Compound	Symmetry	Method	Remark	Result	observed
Ir2PdNi	R-3m	MACE-MPA-0 (machine-learned potential)	-	Hill-averaged shear modulus G_H 122.7 GPa; E_VRH 321.9 GPa; elastic modulus C11 505.0 GPa; elastic modulus C12 220.0 GPa; elastic modulus C13 168.0 GPa; elastic modulus C33 459.8 GPa	-
Au8Ag	I4/mmm	PET-OMat-S (machine-learned potential)	-	Hill-averaged shear modulus G_H 9.98 GPa; E_VRH 29.17 GPa; elastic modulus C11 145.6 GPa; elastic modulus C12 114.9 GPa; elastic modulus C13 124.5 GPa; elastic modulus C33 135.4 GPa	-
HgSe	Cmc2_1	r²SCAN	-	Hill-averaged shear modulus G_H 13.27 GPa; E_VRH 36.55 GPa; Hill-averaged Poisson ratio 0.378; aggregate compressional wave velocity V_P 2.932 km/s; aggregate shear-wave velocity V_S 1.300 km/s; Θ_D (elastic) 141.3 K	HgSe (F-43m): shear modulus = 14.8 GPa (isotropic average of measured elastic constants), Poisson's ratio = 0.361 (isotropic average of measured elastic constants); HgSe (zincblende, F-43m): Debye temperature = 151 K (from elastic constants, low-temperature limit)
chalcopyrite ZnGeP2	-	HSE12s	-	Hill-averaged shear modulus G_H 54.66 GPa; E_VRH 134.9 GPa; elastic modulus C11 135.3 GPa; elastic modulus C12 57.01 GPa; elastic modulus C13 60.22 GPa; elastic modulus C33 135.0 GPa	-
Au3Sn3Bi	R-3	SevenNet-l3i5 (machine-learned potential)	doubtful: it relaxed to a cell whose proportions differ from the given one's by over 8%	Hill-averaged shear modulus G_H 5.79 GPa; E_VRH 16.75 GPa; elastic modulus C11 64.74 GPa; elastic modulus C12 56.10 GPa; elastic modulus C13 43.61 GPa; elastic modulus C33 54.89 GPa	-
Sr2NF	Fd-3m	SevenNet-l3i5 (machine-learned potential)	-	Hill-averaged shear modulus G_H 32.45 GPa; E_VRH 80.76 GPa; elastic modulus C11 88.82 GPa; elastic modulus C12 34.53 GPa; elastic modulus C44 36.57 GPa; Hill-averaged Poisson ratio 0.244	-
Hf6CuTe2	P-62m	MACE-MPA-0 (machine-learned potential)	-	Hill-averaged shear modulus G_H 44.27 GPa; E_VRH 118.4 GPa; elastic modulus C11 176.7 GPa; elastic modulus C12 100.4 GPa; elastic modulus C13 98.47 GPa; elastic modulus C33 145.6 GPa	-
MgPbSnS3	P3m1	GGA-PBEsol	-	Hill-averaged shear modulus G_H 32.59 GPa; E_VRH 83.75 GPa; elastic modulus C11 100.6 GPa; elastic modulus C12 40.88 GPa; elastic modulus C13 49.88 GPa; elastic modulus C33 102.1 GPa	-
Fe3Ni4Ga	I4/mmm	SevenNet-l3i5 (machine-learned potential)	-	Hill-averaged shear modulus G_H 62.99 GPa; E_VRH 164.8 GPa; elastic modulus C11 177.7 GPa; elastic modulus C12 114.1 GPa; elastic modulus C13 125.4 GPa; elastic modulus C33 208.7 GPa	-
Hf4Mn2Fe3Co3	P-1	MACE-MPA-0 (machine-learned potential)	-	Hill-averaged shear modulus G_H 66.26 GPa; E_VRH 174.9 GPa; maximum phonon frequency at Γ (simulation cell) 296.7 cm⁻¹; Hf2MnCo3–Hf2MnFe3 mixing energy (R-3m endmembers as reference) 6.510 meV per atom; Hill-averaged Poisson ratio 0.320; aggregate compressional wave velocity V_P 4.664 km/s	-
Pd2Au2Zn	Fmmm	PET-OMAD-S (machine-learned potential)	-	Hill-averaged shear modulus G_H 44.03 GPa; E_VRH 121.4 GPa; elastic modulus C11 211.9 GPa; elastic modulus C12 131.3 GPa; elastic modulus C13 155.5 GPa; elastic modulus C33 193.9 GPa	-
La2Ni3Si2	C2/m	PET-OMat-S (machine-learned potential)	-	Hill-averaged shear modulus G_H 36.30 GPa; E_VRH 96.82 GPa; Hill-averaged Poisson ratio 0.334; aggregate compressional wave velocity V_P 4.646 km/s; aggregate shear-wave velocity V_S 2.322 km/s; Θ_D (elastic) 296.1 K	-
Ni4Au2Sn7	C2/m	MACE-MPA-0 (machine-learned potential)	-	Hill-averaged shear modulus G_H 37.34 GPa; E_VRH 98.06 GPa; Hill-averaged Poisson ratio 0.313; aggregate compressional wave velocity V_P 3.838 km/s; aggregate shear-wave velocity V_S 2.002 km/s; Θ_D (elastic) 245.6 K	-
Bi2Sb2STe5	P2/m	rVV10	-	Hill-averaged shear modulus G_H 18.84 GPa; E_VRH 47.49 GPa; Hill-averaged Poisson ratio 0.260	-
Pt4PdNi5	P4/mmm	EAM (force field)	-	Hill-averaged shear modulus G_H 56.39 GPa; E_VRH 154.7 GPa; elastic modulus C11 286.1 GPa; elastic modulus C12 140.3 GPa; elastic modulus C13 182.2 GPa; elastic modulus C33 228.3 GPa	-
GeCr2VSe2S4	P1	MACE-MPA-0 (machine-learned potential)	-	Hill-averaged shear modulus G_H 32.68 GPa; E_VRH 83.70 GPa; maximum phonon frequency at Γ (simulation cell) 286.7 cm⁻¹; GeCr2VSe6–GeCr2VS6 mixing energy (R3 endmembers as reference) 12.32 meV per atom; Hill-averaged Poisson ratio 0.281; aggregate compressional wave velocity V_P 4.875 km/s	-
KNa2YCl6	R-3	PET-MAD-S 1.6+D3(BJ) (machine-learned potential)	-	Hill-averaged shear modulus G_H 7.39 GPa; E_VRH 19.82 GPa; elastic modulus C11 26.96 GPa; elastic modulus C12 14.09 GPa; elastic modulus C13 18.48 GPa; elastic modulus C33 34.26 GPa	-
HfPd2Cu	I4/mmm	SevenNet-0 (machine-learned potential)	-	Hill-averaged shear modulus G_H 29.00 GPa; E_VRH 82.12 GPa; elastic modulus C11 181.0 GPa; elastic modulus C12 170.8 GPa; elastic modulus C13 129.2 GPa; elastic modulus C33 242.1 GPa	-
Rb2PdF3Cl	Amm2	PET-MAD-S 1.6 (machine-learned potential)	-	Hill-averaged shear modulus G_H 10.15 GPa; E_VRH 26.24 GPa; Hill-averaged Poisson ratio 0.293; aggregate compressional wave velocity V_P 2.964 km/s; aggregate shear-wave velocity V_S 1.603 km/s; Θ_D (elastic) 189.4 K	-
BeHgS2	R3m	MACE-MPA-0 (machine-learned potential)	-	Hill-averaged shear modulus G_H 24.32 GPa; E_VRH 64.50 GPa; elastic modulus C11 85.16 GPa; elastic modulus C12 39.54 GPa; elastic modulus C13 45.01 GPa; elastic modulus C33 144.3 GPa	-
Na2LiTeF	P4/mmm	PET-MAD-S 1.6 (machine-learned potential)	-	Hill-averaged shear modulus G_H 28.88 GPa; E_VRH 68.66 GPa; Hill-averaged Poisson ratio 0.189; aggregate compressional wave velocity V_P 4.575 km/s; aggregate shear-wave velocity V_S 2.834 km/s; Θ_D (elastic) 352.2 K	-
Sc5CN4	I4/m	PET-OMAD-S (machine-learned potential)	-	Hill-averaged shear modulus G_H 134.9 GPa; E_VRH 327.8 GPa; elastic modulus C11 377.4 GPa; elastic modulus C12 98.98 GPa; elastic modulus C13 97.63 GPa; elastic modulus C33 381.8 GPa	-
YSc2Hf3C6	C2/m	PET-OMAD-S (machine-learned potential)	-	Hill-averaged shear modulus G_H 115.1 GPa; E_VRH 286.6 GPa; maximum phonon frequency at Γ (simulation cell) 616.8 cm⁻¹; Hill-averaged Poisson ratio 0.244; aggregate compressional wave velocity V_P 6.343 km/s; aggregate shear-wave velocity V_S 3.689 km/s	-
chalcopyrite ZnSnAs2	I-42d	PET-MAD-S 1.6 (machine-learned potential)	-	Hill-averaged shear modulus G_H 32.68 GPa; E_VRH 82.44 GPa; elastic modulus C11 85.94 GPa; elastic modulus C12 42.12 GPa; elastic modulus C13 43.78 GPa; elastic modulus C33 87.18 GPa	Young's modulus = 97.7 GPa